Simulation summary

crystal  symmetry  method  remark  top optical phonon [cm-1]  experiment
Al2O3  No. 164  MACE-MPA-0 (machine-learned potential)  without LO-TO splitting  696  Al2O3 (corundum, R-3c): highest zone-centre phonon 751 cm⁻¹ (ceramic, Raman backscattering)